Computed values

crystal; space group; experimental value; functional; calculated band gap with spin-orbit coupling [eV]
Ga7AuBa2; P4mm; -; DFT (r2SCAN); 0.00
Mo3Ta; Cmmm; -; DFT (r2SCAN); 0.00
Ce4SnSe3; I4/mmm; -; r²SCAN+rVV10; 0.00
InMn3I8; R-3m; -; r²SCAN+U+rVV10; 0.00
Cu3Bi4SrO12; Im-3; -; r²SCAN+U; 0.00
AgHfMgSc; P4mm; -; DFT (r2SCAN); 0.00
IrLaCaSr2; P4/mmm; -; DFT (r2SCAN); 0.00
Ir2AuTe4; Fd-3m; -; hybrid DFT (HSE06); 0.00
ZnIrSr2; Amm2; -; DFT (r2SCAN); 0.00
Ba8Pt3Ag; R-3m; -; r²SCAN+rVV10; 0.00
CuPtCa2; Amm2; -; DFT (r2SCAN); 0.00
Pt3MoSi4; Pnma; -; DFT (r2SCAN); 0.00
InIr4Y2Si3; P-4m2; -; DFT (r2SCAN); 0.00
PtTe2; R-3m; PtTe2 (1T monolayer, P-3m1): band gap 0.51 eV (monolayer, film, scanning tunneling spectroscopy); hybrid DFT (HSE06); 0.00
HgCu3Rb4F12; Im-3m; -; DFT (r2SCAN); 0.00
Sr3Tl2Pb; Cmmm; -; DFT (r2SCAN); 0.00